Computed values

[vdW-DF] cubic CdF2: volume per atom = 14.5 Å^3/atom; vs experimental value: volume = 13.03 Å³/atom (diffraction)
[r2SCAN meta-GGA] MnP-type NiSi(001) surface, 5.5 Å thick film (remark: doubtful: it includes the strain energy of another functional's geometry): surface energy σ = 2.00 J/m2
[DFT (PBEsol)] orthorhombic CHfN2Ti2(010) surface [Imm2, no. 44], 4.3 Å thick film: E_vac − E_F = 2.81 eV
[r2SCAN+D3(BJ)] monoclinic SSe7Sn3Zr [Cm, no. 8]: m_e* = 0.48 m0
[PET-OMAD-S (machine-learned potential)] orthorhombic ordered In0.5Ga0.5P(110) surface [Pmn2_1, no. 31], 7.1 Å thick film: surface energy σ = 0.99 J/m2
[AM05] FePS3, neutral P on the Fe site (P_Fe) in a sheet, 30-atom supercell: E_vac − E_F = 4.48 eV
[PBE+D3(BJ)] SnO [Pmn21], F substituting for O, under -0.5% of biaxial strain in the (010) plane, 12.5% F: cell length a = 3.334 Å, b-axis length = 5.706 Å, cell length c = 3.848 Å, average nearest-neighbor distance at the 3-coordinate dopant site = 2.380 Å, relative change in volume per atom = -0.487 %
[DFT-LDA] WMoS2Te2, V substituting for Mo in a sheet, under +2.4% of biaxial strain in its plane, 25% V (remark: doubtful: the moment doesn't fit the electron count, so bands are partly filled on this k-mesh): total spin magnetic moment of the cell = 0.647 μB, maximum atom-resolved spin moment = 0.220 μB
[r2SCAN+D4] wurtzite MgTe(10-10) surface, 16.0 Å thick film: calculated electronic band gap = 2.98 eV; vs experimental value: bulk MgTe (β, wurtzite, P63mc): band gap = 3.49 eV (direct)
[DFT (PBEsol)] NaCl-type AlAs(001) surface, 7.9 Å thick film: surface energy σ = 0.62 J/m2
[r2SCAN meta-GGA] rhombohedral Ag2In(11-20) surface [R-3m, no. 166], 4.7 Å thick film (remark: doubtful: it includes the strain energy of another functional's geometry): surface energy σ = 0.75 J/m2
[WC] alpha-CrO4Sr2(001) surface, 19.1 Å thick film: density of states within about 0.2 eV of the Fermi energy = 0.413 states/eV per atom, spin polarization P close to the Fermi level = 96.48 %, maximum atom-resolved spin moment = 1.684 μB
[vdW-DF] Fe2PtPd [Pmmm], (110) surface, 6.5 Å film: net magnetization = 1.69 μB per atom
[PET-OMat-S (machine-learned potential)] tetragonal As2BaCoNi(100) surface [I-4m2, no. 119], 4.0 Å thick film: surface energy σ = 0.66 J/m2
[r2SCAN meta-GGA] hexagonal Cl6LaY [P-6, no. 174]: E_form = -2.68 eV/atom
[LAK] monoclinic ordered TaWS2.5Se1.5 [Cm, no. 8], neutral vacancy on the Se sublattice (V_Se) (site 3 of 3), 24-atom supercell: density of states within about 0.4 eV of the Fermi energy = 0.292 states/eV per atom
[DFT (PBEsol)] PtSi, (100) slab, with a thickness of about 11 Å: cell length a = 3.605 Å, b-axis length = 5.911 Å, average nearest-neighbor distance = 2.396 Å, thickness d from the bottommost to the topmost atom = 10.18 Å
[r2SCAN+D4] rhombohedral AsB12P [R3m, no. 160]: volume per atom = 8.9 Å^3/atom
[DFT (PBEsol)] orthorhombic AuIn4(110) surface [Ccce, no. 68], 8.3 Å thick film: E_vac − E_F = 4.02 eV
[DFT (PBEsol)] trigonal Al3CoNi2 [P-3m1, no. 164]: density of states within about 0.4 eV of the Fermi energy = 0.612 states/eV per atom
[r2SCAN meta-GGA] argutite (GeO2), (100) surface, 17.7 Å thick film: ionization potential (IP) = 8.71 eV
[GLLB-SC] monoclinic Hf2S6Zr [C2/m, no. 12]: orientationally averaged effective hole mass (harmonic average) = 0.719 m0
[rev-vdW-DF2] trigonal AsBrCr [P3m1, no. 156], S atom occupying a Br lattice site (S_Br), sublattice concentration 1/9: cell length a = 3.556 Å, cell length c = 5.731 Å, average nearest-neighbor distance at the 3-coordinate dopant site = 2.274 Å, relative change in volume per atom = -3.945 %
[DFT (PBEsol)] Ag [Fm-3m], (111) surface, 4.7 Å film: E_vac − E_F = 4.68 eV; vs experimental value: work function = 4.6 eV (single crystal, (111) face, UPS secondary electron cutoff)